{"compound": "trigonal LaYO3", "space_group": "P3m1", "system": "Zr_Y defect, 1 in every 6 substituted", "method": "DFT (PBEsol)", "theoretical widest gap near the Fermi level [eV]": 3.219, "theoretical gap between filled and empty levels [eV]": 0.095}
{"compound": "WSTe", "system": "Sb substituting for Te in a sheet, 8.33% Sb", "method": "PBE+D3(BJ)", "theoretical widest gap near the Fermi level [eV]": 1.286, "theoretical gap between filled and empty levels [eV]": 0.000}
{"compound": "GaAlN2", "space_group": "P3m1", "system": "neutral Ga vacancy, 36-atom cell", "method": "HSE06@PBE", "theoretical widest gap near the Fermi level [eV]": 2.255, "theoretical gap between filled and empty levels [eV]": 0.573, "net spin moment of the cell [μB]": 2.999, "largest spin moment on one atom [μB]": 0.221}
{"compound": "beta-Ge3N4", "space_group": "P63/m", "system": "In substituting for Ge, 1 in 12", "method": "PBEsol+D3(BJ)", "remark": "doubtful", "theoretical widest gap near the Fermi level [eV]": 1.426}
{"compound": "ordered PtS0.25Se1.75", "system": "atomically thin sheet", "method": "GFN1-xTB (tight binding)", "theoretical widest gap near the Fermi level [eV]": 1.052, "theoretical gap between filled and empty levels [eV]": 1.052}
{"compound": "Mo2S3Te", "space_group": "P3m1", "system": "neutral Te vacancy, 24-atom cell", "method": "HSE03", "theoretical widest gap near the Fermi level [eV]": 0.485, "theoretical gap between filled and empty levels [eV]": 0.485}
{"compound": "trigonal ordered In0.25Ga0.25Al0.5P", "space_group": "P3m1", "method": "DFT (PBE)", "theoretical widest gap near the Fermi level [eV]": 1.164, "theoretical gap between filled and empty levels [eV]": 1.164}
{"compound": "KSbO3", "space_group": "R-3", "method": "hybrid DFT (HSE06)", "theoretical widest gap near the Fermi level [eV]": 4.637, "theoretical gap between filled and empty levels [eV]": 4.637}
{"compound": "GeBiSbTe4", "system": "As_Te defect (next to 3 Bi and 3 Sb) in a sheet, 6.25% As substitution", "method": "DFT-LDA", "theoretical widest gap near the Fermi level [eV]": 0.403, "theoretical gap between filled and empty levels [eV]": 0.000}
{"compound": "orthorhombic PbHfO3", "space_group": "Pbam", "system": "Al_Pb defect (4-fold site), 1 in every 8 substituted", "measured": "undoped PbHfO3 (perovskite, Pbam): band gap 3.4 eV (optical measurement)", "method": "DFT (PBEsol)", "theoretical widest gap near the Fermi level [eV]": 2.736, "theoretical gap between filled and empty levels [eV]": 0.000}
{"compound": "tetragonal MgIn2S4", "space_group": "I4_1/amd", "system": "Se_S defect, 1 in every 16 substituted", "method": "HSE06@PBE", "theoretical widest gap near the Fermi level [eV]": 2.479, "theoretical gap between filled and empty levels [eV]": 2.479}
{"compound": "SnSb2S2Te2", "system": "atomically thin sheet, at an in-plane biaxial strain of -0.5%", "method": "hybrid DFT (HSE06)", "theoretical widest gap near the Fermi level [eV]": 0.654, "theoretical gap between filled and empty levels [eV]": 0.654}
{"compound": "cubic SrSiO3", "space_group": "Pm-3m", "system": "Ga_Si defect, 1 in every 8 substituted", "method": "r2SCAN+D4", "theoretical widest gap near the Fermi level [eV]": 3.720, "theoretical gap between filled and empty levels [eV]": 0.000}
{"compound": "trigonal CaZrO3", "space_group": "P3m1", "system": "Lu_Zr defect, at a (0001) biaxial strain of +2% (ordered structure's axes), site fraction 1/6", "method": "DFT-LDA", "theoretical widest gap near the Fermi level [eV]": 3.453, "theoretical gap between filled and empty levels [eV]": 0.000}
{"compound": "monoclinic Si3Se2O4", "space_group": "C2", "system": "Sb_Si defect (4-fold site), 1 in every 9 substituted", "method": "HSEsol", "theoretical widest gap near the Fermi level [eV]": 1.103, "theoretical gap between filled and empty levels [eV]": 0.000}
{"compound": "trigonal ordered Mg0.5Cd0.25Zn0.25O", "space_group": "P3m1", "system": "neutral Zn_Cd defect (site 2 of 2), 48 atoms per supercell", "method": "DFT (PBE)", "theoretical widest gap near the Fermi level [eV]": 0.789, "theoretical gap between filled and empty levels [eV]": 0.789}
{"compound": "wurtzite AlN", "system": "neutral Va_N defect, 36 atoms per supercell", "measured": "undoped AlN (wurtzite, P63mc): band gap 6.2 eV (300 K, direct)", "method": "RPBE", "theoretical widest gap near the Fermi level [eV]": 2.758, "theoretical gap between filled and empty levels [eV]": 0.000}
{"compound": "rhombohedral ordered Ge0.25Si0.75", "space_group": "R3m", "system": "neutral Si_Ge defect (site 1 of 2), 32 atoms per supercell", "method": "HSE06@PBE", "theoretical widest gap near the Fermi level [eV]": 1.117, "theoretical gap between filled and empty levels [eV]": 1.117}
{"compound": "monoclinic GeSiN2O", "space_group": "Cm", "system": "Sb_Si defect, 1 in every 6 substituted", "method": "DFT-LDA", "theoretical widest gap near the Fermi level [eV]": 1.609, "theoretical gap between filled and empty levels [eV]": 0.381}
{"compound": "orthorhombic ordered Mo0.25W0.75S2", "space_group": "Imm2", "system": "neutral Va_S defect (site 4 of 4), 24 atoms per supercell", "measured": "Mo0.25W0.75S2 (alloy, P63/mmc): band gap 2.27 eV (1 layer, 300 K, scanning tunnelling spectroscopy)", "method": "HSE06@PBE", "theoretical widest gap near the Fermi level [eV]": 0.874, "theoretical gap between filled and empty levels [eV]": 0.874}
{"compound": "monoclinic Ta2O5", "space_group": "C2/m", "system": "Sn_Ta defect, 25% Sn substitution", "measured": "Ta2O5 (phase not stated): band gap 4.0 eV (n-type)", "method": "HSE06@PBE", "remark": "doubtful", "theoretical widest gap near the Fermi level [eV]": 3.104}
{"compound": "rhombohedral Mg2TiGeO6", "space_group": "R3", "system": "neutral O_i defect, 40 atoms per supercell", "method": "DFT (r2SCAN)", "theoretical widest gap near the Fermi level [eV]": 3.293, "theoretical gap between filled and empty levels [eV]": 3.293}
{"compound": "GeAs", "system": "Al_Ge defect (site 3 of 3) in a sheet, 8.33% Al substitution", "method": "rev-vdW-DF2", "theoretical widest gap near the Fermi level [eV]": 1.288, "theoretical gap between filled and empty levels [eV]": 0.000}
{"compound": "trigonal ScAl2N3", "space_group": "P3m1", "system": "neutral Va_N defect (next to 1 Al and 3 Sc), 24 atoms per supercell", "method": "HSEsol", "theoretical widest gap near the Fermi level [eV]": 1.005, "theoretical gap between filled and empty levels [eV]": 0.563, "net spin moment of the cell [μB]": 0.997, "largest spin moment on one atom [μB]": 0.139}